We ran PBE on hcp Ag (P63/mmc) and found that its minimum optical phonon frequency ω_min at the Γ point (imaginary modes negative) is 66.31 1/cm. We ran PET-OMat-S (machine-learned potential) on cubic ZnO (F-43m) (uniaxial ε_[111] = +3%, ε⊥ = 0) and found that its minimum optical phonon frequency ω_min at the Γ point (imaginary modes negative) is 335.5 1/cm. We ran PBEsol on rhombohedral ordered Mg0.5Zn0.5O (R-3m) and found that its minimum optical phonon frequency ω_min at the Γ point (imaginary modes negative) is 164.4 1/cm, its average high-frequency dielectric constant is 4.031, its polarization-averaged long-wavelength refractive index is 2.008 and its Δn (ne − no) is -0.018. When hexagonal ordered Rb0.5Li0.5Te (P63/mmc) is calculated with MACE-MPA-0 (machine-learned potential), the minimum optical phonon frequency ω_min at the Γ point (imaginary modes negative) is -32.12 1/cm. We ran MACE-MPA-0 (machine-learned potential) on CdZnS2 (P3m1) and found that its minimum optical phonon frequency ω_min at the Γ point (imaginary modes negative) is 54.08 1/cm. When rhombohedral AlFe3O6 (R3) is calculated with SevenNet-0 (machine-learned potential), the minimum optical phonon frequency ω_min at the Γ point (imaginary modes negative) is 156.4 1/cm. When wurtzite BN is calculated with r2SCAN, the minimum optical phonon frequency ω_min at the Γ point (imaginary modes negative) is 487.2 1/cm, the average high-frequency dielectric constant is 4.461, the polarization-averaged long-wavelength refractive index is 2.112 and the Δn (ne − no) is 0.035. As measured, BN (cubic (zincblende), F-43m) has a refractive index of 2.117 (at 589 nm, 300 K). As measured, BN (hexagonal layered (hBN), P63/mmc) has a size of the birefringence of 0.9 (single crystal, at 250 nm, optically negative, imaging spectroscopic ellipsometry). As measured, BN (phase not stated) has an electronic permittivity of 4.5. When Al3PAs2 (Imm2) is calculated with PBEsol, the minimum optical phonon frequency ω_min at the Γ point (imaginary modes negative) is 92.02 1/cm. We ran MACE-MPA-0 (machine-learned potential) on Hf2ZrCN2 (I4mm) and found that its minimum optical phonon frequency ω_min at the Γ point (imaginary modes negative) is 114.6 1/cm. When rhombohedral MoTaCSi (R3m) is calculated with SevenNet-l3i5 (machine-learned potential), the minimum optical phonon frequency ω_min at the Γ point (imaginary modes negative) is 120.1 1/cm. We ran PBE on rhombohedral Ca2TiGeO6 (R3) and found that its minimum optical phonon frequency ω_min at the Γ point (imaginary modes negative) is 169.7 1/cm. When trigonal TaWAl10 (P312) is calculated with SevenNet-l3i5 (machine-learned potential), the minimum optical phonon frequency ω_min at the Γ point (imaginary modes negative) is 75.20 1/cm. When PtAg4 (Immm) is calculated with SevenNet-l3i5 (machine-learned potential), the minimum optical phonon frequency ω_min at the Γ point (imaginary modes negative) is 51.87 1/cm. We ran PBE+D3(BJ) on rhombohedral Pb3ZnS4 (R-3m) and found that its minimum optical phonon frequency ω_min at the Γ point (imaginary modes negative) is -125.2 1/cm. When orthorhombic ordered Sn0.5Si0.5O2 (Cmmm) (fixed SnGeO4 cell) is calculated with PBE, the minimum optical phonon frequency ω_min at the Γ point (imaginary modes negative) is 149.0 1/cm. When orthorhombic NbMoN2 (Pmm2) is calculated with PBE, the minimum optical phonon frequency ω_min at the Γ point (imaginary modes negative) is 189.0 1/cm. We ran PBEsol on cubic GaP (Pa-3) and found that its minimum optical phonon frequency ω_min at the Γ point (imaginary modes negative) is 84.58 1/cm. We ran SevenNet-0 (machine-learned potential) on trigonal Ca3O2Se (P-3m1) and found that its minimum optical phonon frequency ω_min at the Γ point (imaginary modes negative) is 103.5 1/cm. We ran PET-MAD-S 1.6 (machine-learned potential) on tetragonal SrCdF4 (P4/mmm) and found that its minimum optical phonon frequency ω_min at the Γ point (imaginary modes negative) is 113.9 1/cm. We ran PET-MAD-S 1.6 (machine-learned potential) on orthorhombic ordered In0.5Ga0.5S (I222) and found that its minimum optical phonon frequency ω_min at the Γ point (imaginary modes negative) is -54.29 1/cm. We ran PBE on fluorite-type PtAl2 and found that its minimum optical phonon frequency ω_min at the Γ point (imaginary modes negative) is 218.5 1/cm. We ran PBE on rhombohedral CaPdCl6 (R-3) and found that its minimum optical phonon frequency ω_min at the Γ point (imaginary modes negative) is 84.76 1/cm. We ran Stillinger-Weber (force field) on tetragonal ordered HgSe0.5Te0.5 (P-4m2) (shear strain of +1.8% between the [110] and [001] directions) and found that its minimum optical phonon frequency ω_min at the Γ point (imaginary modes negative) is 58.23 1/cm. We ran PBE on wurtzite InAs (P63mc) ((0001) biaxial strain, ε∥ = +2%, ε⊥ = 0) and found that its minimum optical phonon frequency ω_min at the Γ point (imaginary modes negative) is 42.56 1/cm.